First-principles data

Within r2SCAN+rVV10, orthorhombic RbAuBr2 [Pnma, no. 62] is found to have a density of 5.57 g/cm³, an energy above competing phases of 57 meV/atom and a cohesive energy of 2.94 eV/atom.
rhombohedral KTe4 [R-3, no. 148] was studied in r2SCAN+rVV10, where its volume equals 39.5 Å³ per atom.
Within PBE, rhombohedral Y2Cu3Be4 [R-3m, no. 166] is found to have a volume of 14.0 Å³ per atom.
tetragonal Sc3TiAs2S2 [P4/mmm, no. 123] was studied in r2SCAN, where its shear modulus equals 62 GPa and its Young's modulus equals 153 GPa.
Within r2SCAN+rVV10, cubic sodium hexabromoplatinate [Fm-3m, no. 225] is found to have a magnetic moment of 0.00 μB per atom.
Within r2SCAN, Ca2Y2BeN4 [P4/nmm] is found to have a formation energy of -1.49 eV per atom.
CaMg3Se4 [P3m1] was studied in r2SCAN (remark: the crystal is unstable), where its energy to give off solid Se equals 2.75 eV per Se atom.
Within an optimally tuned hybrid (PBE-based, with a spin-orbit correction), elpasolite Rb2NaAlF6 is found to have a calculated excess of the least direct gap over the band gap, by the optimally tuned hybrid of 0.00 eV.
Experiment gives AlPO4 (phase not stated) a formation enthalpy of -1733.8 kJ/mol, or -2.9949 eV/atom (single crystal, 298 K). Within r2SCAN, monoclinic aluminium phosphate [P21, no. 4] is found to have a formation energy of -2.85 eV per atom.
triclinic PH2F3 [P1, no. 1] was studied in r2SCAN+D4, where its volume equals 11.1 Å³ per atom.
tetragonal PrRu2Ge2 [I4/mmm, no. 139] was studied in PBE (remark: 4f moments left out), where its magnetic moment equals 0.00 μB per atom.
Within r2SCAN+rVV10, RbAgAl2Se4 [P2] is found to have a density of 3.85 g/cm³ and a cohesive energy of 3.76 eV/atom.
hexagonal RbZnP [P63/mmc, no. 194] was studied in LAK, where its density equals 3.77 g/cm³ and its energy above competing phases equals -106 meV/atom.
Experiment gives KBiS2 (R-3m) a volume of 27.18 Å³/atom (293 K, diffraction). KBiS2 [R-3m] was studied in HSE06+D3, where its volume equals 25.7 Å³ per atom.
Within r2SCAN+U, rhombohedral Fe5V3O12 [R3, no. 146] is found to have a largest atomic moment of 3.93 μB, a magnetisation of 0.06 T and a lead of parallel spins over the best other order of -179 meV per magnetic atom.
Within r2SCAN, tetragonal FePt2Zn [I4/mmm, no. 139] is found to have a magnetic moment of 0.99 μB per atom.
Within r2SCAN+rVV10, monoclinic Li2PdF6 [C2/m, no. 12] is found to have a shear modulus of 20.5 GPa and a Young's modulus of 50.8 GPa.
Within r2SCAN, monoclinic NaHf2VF11 [C2/m, no. 12] is found to have a density of 4.96 g/cm³, an energy above competing phases of -15 meV/atom and a cohesive energy of 5.63 eV/atom.
In experiments on MnInO3 (hexagonal manganite, P63cm), the ordered moment is 3.25 μB (for Mn, 1.5 K, neutron powder diffraction). Within r2SCAN+rVV10, MnInO3 [Pnma] is found to have a largest atomic moment of 3.39 μB, a magnetisation of 0.88 T, a size of the spin polarisation at Fermi level of 100 % and a lead of parallel spins over the best other order of 60 meV per magnetic atom.
Within r2SCAN+U, monoclinic Li3Cr2O5 [C2/m, no. 12] is found to have a density of 3.98 g/cm³, an energy above competing phases of 18 meV/atom and a states at Fermi level of 0.10 per eV per atom.
Within r2SCAN+U+rVV10, orthorhombic Be2MnI6 [Ibam, no. 72] is found to have a density of 4.22 g/cm³ and an energy above competing phases of 43 meV/atom.
triclinic CuNbBr6 [P1, no. 1] was studied in HSE06, where its calculated band gap equals 2.14 eV.
FeTiS2 [P21/m] was studied in PBE, where its largest atomic moment equals 2.51 μB, its magnetisation equals 0.00 T, its size of the spin polarisation at Fermi level equals 0.0 % and its lead of parallel spins over the best other order equals -14 meV per magnetic atom.
Within r2SCAN, rhombohedral Li3Be2B [R-3m, no. 166] (without spin polarization) is found to have a formation energy of -0.01 eV per atom.